Computed values

compound	space group	case	method	remark	result	expt.
LaAlO3	R-3	-	GGA-PBEsol	-	lowest Γ-point phonon frequency excluding acoustic modes (imaginary reported as negative) 132.1 cm^-1; average ε∞ 4.464; directionally averaged long-wavelength refractive index 2.113; optical anisotropy Δn (ne − no) -0.041	LaAlO3 (phase not stated): electronic permittivity 4, refractive index 4.98 (at 299792 nm, at 1 THz)
Cd₃S₄Se₂Zn₃	P3m1, no. 156	-	HSEsol	-	computed smallest direct gap 2.091 eV	-
RhY₃Zn₂	P4/mmm, no. 123	-	GGA-PBEsol	-	cell parameter a 3.481 angstrom; c lattice constant 10.40 angstrom; crystal density 6.592 g/cm3; mean nearest-neighbor separation 2.983 angstrom	-
α-tin(II) sulfide	Pnma, no. 62	(001)-plane biaxial strain: -0.75%	GGA-PBEsol	doubtful: it relaxed to a cell whose proportions differ from the given one's by over 8%	computed smallest direct gap 0.624 eV	unstrained SnS (orthorhombic layered, Pnma): smallest direct gap 1.33 eV (single crystal, 300 K, spectroscopic ellipsometry)
Lu₂Ni₃Ru	R-3m, no. 166	(10-10)-plane biaxial strain: -1.2%	r2SCAN meta-GGA	without LO-TO splitting	highest phonon wavenumber at q = 0 (without LO–TO splitting) 294 cm^-1	-
GeNbZr	P4/nmm, no. 129	-	r2SCAN meta-GGA	-	DOS within ~0.4 eV of EF 0.446 states/eV per atom; highest Γ-point phonon frequency of the simulation cell 286.5 cm^-1	-
BaCO3	C2/m	-	vdW-DF-cx	doubtful: it includes the strain energy of another functional's geometry	formation energy from the elements -2.4 eV per atom	BaCO3 (witherite, Pnma): formation enthalpy -1216.3 kJ/mol (298 K)
CuLiMgS₄Sn	I-4, no. 82	(001)-plane biaxial strain: +2%	GGA-PBEsol	without LO-TO splitting	highest phonon wavenumber at q = 0 (without LO–TO splitting) 380 cm^-1	-